Q: What does r²SCAN give for the neutral Cu vacancy (VCu) (site 3 of 4) in Sn4Cu3Au (P-3m1) (48-atom simulation cell)?
A: The average displacement of first-nearest-neighbor atoms away from the defect site is -0.073 angstrom and the maximum change in position of a host atom is 0.108 angstrom.

Q: What does PBEsol+DMFT give for the (1 0 0) Mn2YB2 surface (I4/mmm) (6.9-Å-thick slab)?
A: The largest lasting magnetic moment of any d shell in the paramagnetic regime is 3.061 μB and the max. instantaneous d moment is 3.317 μB.

Q: What does PBEsol give for the (001) surface of Nb2NiGe2 (C2/m) (8.2 Å film)?
A: The theoretical bandgap energy is 0.0 eV.

Q: What does r²SCAN give for a Mn atom occupying an Ir lattice site (MnIr) in AlIrF6 (R-3) (1/4 substitution)?
A: The lattice parameter along the a axis is 4.890 angstrom, the unit-cell edge length c is 13.16 angstrom, the average bond length at the dopant site (6 nearest neighbors) is 1.984 angstrom and the relative change in volume per atom is 0.577 %.

Q: What does HSE06 give for the (1 0 0) GaAgMg2S4 surface (I-42m) (11.4-Å-thick slab)?
A: The theoretical smallest direct gap is 2.660 eV.

Q: What does r²SCAN give for Cd substituting for V in A15 V3Pd (Pm-3n) (1 in 24)?
A: The lattice parameter along the a axis is 4.801 angstrom, the average bond length at the dopant site (14 nearest neighbors) is 2.837 angstrom and the relative change in volume per atom is 1.250 %.

Task: estimate the PBEsol result for Fe3Ge (Pm-3m).
Answer: electronic DOS in a window of about ±0.4 eV centered on the Fermi energy 0.936 states/eV per atom, spin polarization near the Fermi level -54.29 % and largest atomic spin magnetic moment 2.147 μB
When it is measured, the ordered moment is 2.2 μB (for Fe, by magnetisation measurements).

Q: What does GW (G₀W₀@r²SCAN) give for a Mg atom occupying a Li lattice site (MgLi) in Li3TaO4 (trilithium tantalate) (I-43m) (1/12 substitution)?
A: The theoretical largest eigenvalue gap in the neighborhood of the Fermi level is 4.416 eV and the theoretical highest occupied to lowest unoccupied eigenvalue gap is 1.127 eV.
In the lab, undoped Li3TaO4 (alloy, Fm-3m) shows a band gap of 4.65 eV.

Task: estimate the PET-OMAD-S (machine-learned potential) result for PbMg4Ba4Ge3 (I4mm).
Answer: transverse elastic wave velocity in the polycrystal 2.008 km/s and Debye temperature derived from elastic moduli 215.1 K

Task: estimate the r²SCAN result for W2Cr (I4/mmm).
Answer: formation energy 0.1 eV atom⁻¹

Q: What does HSE06 give for SnGe7 (Pm)?
A: The electronic DOS in a window of about ±0.4 eV centered on the Fermi energy is 0.030 states/eV per atom.

Q: What does r²SCAN+SOC give for CdCl2-type cobaltous chloride?
A: The largest atomic spin magnetic moment is 2.623 μB and the maximum magnitude of the site-projected orbital moment is 0.084 μB.
Experimentally, it has an ordered moment of 3.1 μB (rhombohedral, for Co, neutron diffraction).

Task: estimate the vdW-DF3-opt1 result for the (1 1 0) MoWGe4 surface (P4/mmm) (9.3-Å-thick slab).
Answer: electronic DOS in a window of about ±0.2 eV centered on the Fermi energy 0.656 states/eV per atom

Task: estimate the r²SCAN result for CdCu2O4 (I41/a).
Answer: lattice parameter along the a axis 5.648 angstrom and unit-cell edge length c 9.355 angstrom

Q: What does PBEsol give for a Zr atom occupying a La lattice site (ZrLa) in FeRuLaSi2 (I-4m2) (1/5 substitution)?
A: The electronic DOS in a window of about ±0.4 eV centered on the Fermi energy is 0.731 states/eV per atom.

Task: estimate the r²SCAN+rVV10 result for Ag substituting for Ru in BaLaRu2Ge2 (P4mm) (1 in 8).
Answer: substitutional energy 1.1 eV

Q: What does HSE06 give for RbPO3 (rubidium polyphosphate) (P21/c)?
A: The theoretical bandgap energy is 7.0 eV.

Q: What does PBEsol give for Al5Co4Rh (P4/mmm)?
A: The mean atomic volume is 12 Å^3/atom.

Task: estimate the HSE06 result for a Sn atom occupying a Sb lattice site (SnSb) in Cu2AgSbSe4 (I-42m) (1/4 substitution).
Answer: electronic DOS in a window of about ±0.4 eV centered on the Fermi energy 0.256 states/eV per atom

Task: estimate the PBEsol result for the (1 1 0) beta-dicobalt diphosphate surface (5.0-Å-thick slab).
Answer: magnetic moment per atom 0.5 μ_B/atom

Task: estimate the PBEsol result for a Pt atom occupying an Ag lattice site (PtAg) in AgCN4H4 (P-1) (1/4 substitution) (remark: doubtful: it includes the strain energy of another functional's geometry).
Answer: substitutional energy 1.5 eV

Task: estimate the r²SCAN result for Zn2CdTe3 (Cmc21).
Answer: lattice parameter along the a axis 13.25 angstrom, lattice parameter b 7.654 angstrom and unit-cell edge length c 7.250 angstrom

Task: estimate the DD-r²SCANH result for the neutral Br vacancy (VBr) in SnClBr (Pnma) (24-atom simulation cell).
Answer: theoretical largest eigenvalue gap in the neighborhood of the Fermi level 1.685 eV, theoretical highest occupied to lowest unoccupied eigenvalue gap 1.655 eV, total magnetization of the cell 1 μB and largest atomic spin magnetic moment 0.182 μB

Q: What does PBEsol+DMFT give for the (0 1 0) Co2Fe3Mn surface (Cmmm) (17.9-Å-thick slab)?
A: The largest lasting magnetic moment of any d shell in the paramagnetic regime is 2.834 μB and the max. instantaneous d moment is 3.189 μB.